compound & symmetry & system & theory & remark & result & measured \\
\hline
Ba₄CuAuO₄Cl₂ & C2/m & - & DFT-r2SCAN & - & highest Gamma-point phonon wavenumber of the calculated cell 630.1 cm⁻¹; alloy formation enthalpy from the R3̄m parent compounds Ba₂AuO₂Cl and Ba₂CuO₂Cl 0.607 meV atom⁻¹ & - \\
Fe5Pt & Cmmm & - & PBEsol+SOC & - & electronic density of states near the Fermi level (within about 0.2 eV) 0.684 states/eV per atom; largest local magnetic moment (spin contribution) 2.623 Bohr magnetons; maximum absolute local orbital moment 0.093 Bohr magnetons & - \\
PtTe & R3̄m & ε_biax = +1.6% in the (0001) plane & optB88-vdW & - & volume 24.9 Å3/atom & unstrained PtTe (R-3m): volume = 22.65 Å³/atom (diffraction) \\
K3NaMo2O8 & P-3m1 & - & DFT-r2SCAN & - & enthalpy of formation -2.27 eV per atom & - \\
Sr₂Ni₂Ru₂Si₃Ge & C2 & ε_biax = +1.5% in the (001) plane & DFT-r2SCAN & - & electronic density of states near the Fermi level (within about 0.2 eV) 0.363 states/eV per atom; E(ε) − E(0) 4.467 meV atom⁻¹; avg. in-plane stress (+ = tension) 2.533 GPa & - \\
CuSi₂P₃ & Imm2 & (100) in-plane biaxial strain of -3%, no out-of-plane cell relaxation & mBEEF & - & calculated E_gap 0.00 eV & - \\
In3AlAs2Bi2 & P3m1 & - & PET-OMat-S (machine-learned potential) & - & volume 33.0 Å3/atom & - \\
LaOs₂B₂ & Fddd & - & DFT-r2SCAN & - & electron-phonon resistivity at 300 K 38.7 μΩ-cm & - \\
V₂PtS₄Se₂ & P3m1 & - & r2SCAN+D3(BJ) & - & calculated E_gap 0.00 eV & - \\
A15 Mo₃Si & Pm3̄n & - & OFR2 & - & volume 14.4 Å3/atom & volume = 14.58 Å³/atom (diffraction) \\
Pb2AlNbO6 & Fm-3m & - & DFT-r2SCAN & - & enthalpy of formation -2.41 eV per atom & - \\
SnSi₂Ge₃ & I4̄m2 & +2% uniaxial strain parallel to [001] & GFN1-xTB (tight binding) & - & E(ε) − E(0) 1.906 meV atom⁻¹; uniaxial tensile stress (negative in compression) 1.270 GPa & - \\
NbNi₄Ga & C2/m & ε_biax = -2% in the (010) plane & DFT-PBEsol & - & volume 11.9 Å3/atom & - \\
Mg₂CdZnS₄ & Amm2 & - & r2SCAN+rVV10 & - & effective mass of electrons 0.23 m₀ & - \\
PdAuZn₁₀ & C2/m & - & DFT-HSE06 & - & volume 14.7 Å3/atom & - \\
CaSrSi & F4̄3m & - & DFT-r2SCAN & - & enthalpy of formation -0.48 eV per atom & - \\
CrAu₃ & Pm3̄m & - & DFT-PBEsol & - & bulk modulus B0 158 GPa & - \\
SrAg5 & F-43m & on the lattice of CaAg5 & DFT-r2SCAN & - & mean NN distance 2.912 Å; Sr-site bond length averaged over the 16 nearest neighbours 3.277 Å & - \\
Cd₂Be₂S₃Se & Amm2 & at 10 GPa & DFT-r2SCAN & - & calculated minimum direct band gap 2.257 eV & - \\
Al₂SiTe & I4̄2d & - & DFT-r2SCAN & - & volume 26.4 Å3/atom & - \\
RuW₃CN₃ & P6̄m2 & - & DFT-PBEsol & without LO-TO splitting & highest-frequency Γ mode without LO–TO splitting 662 cm⁻¹ & - \\
Cs3TaS2Se2 & Fmm2 & +1% biaxial strain in the (001) plane & MACE-MPA-0 (machine-learned potential) & - & volume 40.5 Å3/atom & - \\
Rh2Cd3AuZn6 & I4mm & - & DFT-PBEsol & - & enthalpy of formation -0.15 eV per atom & - \\
infinite-layer LaNiO₂ & - & ε_biax = -2.4% in the (001) plane & DFT-HSE06 & doubtful & E(ε) − E(0) 19.43 meV atom⁻¹; avg. in-plane stress (+ = tension) -10.05 GPa & - \\
BaZn₃Al₄ & P4/mmm & - & DFT-PBEsol & - & volume 19.7 Å3/atom & - \\
Ba2NiN2 & Fmmm & - & DFT (LDA) & - & net magnetic moment μ 0.00 Bohr magnetons per atom & - \\
V2MoCo9 & P-3m1 & - & RPA@PBEsol & doubtful: it includes the strain energy of another functional's geometry & enthalpy of formation -0.04 eV per atom & - \\
SrAl₂S₂Se₂ & Cccm & - & DFT-PBEsol & - & calculated E_gap 3.31 eV & - \\
CdY3N & Pmmm & - & DFT (LDA) & - & lowest optical phonon frequency at Γ (imaginary shown as negative) 60.71 cm⁻¹ & - \\
Hg₄Be₃Se₂Te₅ & R3m & - & DFT-PBEsol & - & lowest optical phonon frequency at Γ (imaginary shown as negative) 14.16 cm⁻¹ & - \\
BC8 Si & - & (111) in-plane biaxial strain of +1%, no out-of-plane cell relaxation & DFT-HSE06 & - & E(ε) − E(0) 2.548 meV atom⁻¹; avg. in-plane stress (+ = tension) 2.294 GPa & - \\
zinc-blende CdTe & F4̄3m & ε_biax = +1% in the (111) plane & PBEsol on HSE06 bands+SOC & - & one-third of the trace of the electron mobility tensor at 300 K 1184 cm²/(V s); average in-plane electron mobility at 300 K (strain plane) 1189 cm²/(V s); electron mobility perpendicular to the strained plane at 300 K 1174 cm²/(V s); hole mobility at 300 K averaged over x, y and z 101.7 cm²/(V s); average hole mobility in the strained plane at 300 K 75.18 cm²/(V s); hole mobility perpendicular to the strained plane at 300 K 154.8 cm²/(V s) & unstrained CdTe (F-43m): electron mobility = 1050 cm²/(V s) (300 K, low field), hole mobility = 100 cm²/(V s) (maximum value) \\